{"compound": "apatite-type Pb3Bi2Ge3O12", "method": "DFT-r2SCAN", "volume [Å³ per atom]": 15.7}
{"compound": "tetragonal CsCO", "space_group": "I4/mmm", "method": "DFT-r2SCAN", "volume [Å³ per atom]": 21.5}
{"compound": "tetragonal RuOCl2F", "space_group": "P42/mnm", "method": "DFT-r2SCAN", "volume [Å³ per atom]": 20.7}
{"compound": "MnS", "space_group": "P63/mmc", "observed": "MnS (F-43m): volume 21.95 Å³/atom (diffraction)", "method": "DFT-r2SCAN", "volume [Å³ per atom]": 17.0}
{"compound": "rhombohedral Na3Sc3Te2Se4", "space_group": "R3m", "method": "DFT-r2SCAN", "volume [Å³ per atom]": 25.0}
{"compound": "alpha-CsReO4", "method": "optB86b-vdW", "volume [Å³ per atom]": 21.2}
{"compound": "tetragonal MnFePd2Pt", "space_group": "I41/amd", "method": "DFT-r2SCAN", "volume [Å³ per atom]": 14.4}
{"compound": "orthorhombic ordered Na0.8Li0.2F", "space_group": "Immm", "method": "DFT-r2SCAN", "volume [Å³ per atom]": 11.3}
{"compound": "CuCrSnS4", "space_group": "Imma", "method": "DFT-PBE", "volume [Å³ per atom]": 19.2}
{"compound": "D023 MnPd3", "space_group": "I4/mmm", "observed": "volume 14.83 Å³/atom (diffraction)", "method": "DFT-r2SCAN", "volume [Å³ per atom]": 14.9}
{"compound": "NaGaTe2", "space_group": "I4/mcm", "method": "r2SCAN+rVV10", "volume [Å³ per atom]": 28.3}
{"compound": "CaSiN2", "space_group": "I-42d", "observed": "CaSiN2 (Pbca): volume 12.11 Å³/atom (150 K, diffraction)", "method": "DFT-r2SCAN", "volume [Å³ per atom]": 12.0}